PET-OMat-S (machine-learned potential) predicts that Co$_7$Ge$_2$Si$_2$ (space group No. 156) (+1% (10$\bar{1}$0) biaxial strain) has an energy relative to the unstrained cell of 1.676 meV/atom and a mean in-plane stress, positive in tension of 2.251 GPa.
DFT (r2SCAN) gives B2 RuAl (space group Pm-3m) (remark: without LO-TO splitting) a highest zone-center phonon frequency of 326 cm⁻¹.
DFT-PBE predicts that CrN (space group I4/mmm) (-0.8% uniaxial strain along [110]) has a lattice constant a of 2.922 Å, a lattice constant c of 4.123 Å, a density of 6.226 g/cm³, a mean distance to the nearest neighbour of 2.056 Å, a shortest distance from Cr to its first shell of neighbours of 2.056 Å and a longest distance from Cr to its first shell of neighbours of 2.076 Å. When unstrained CrN (cubic, Fm-3m) is measured, the density is 6.14 g/cm³ (theoretical).
DFT (r2SCAN) gives ordered Mg$_{0.25}$Zn$_{0.75}$S (space group No. 6) a calculated smallest direct gap of 2.961 eV. As measured, Mg0.25Zn0.75S (alloy, P63mc) has a band gap of 3.95 eV (film, 300 K, optical transmission).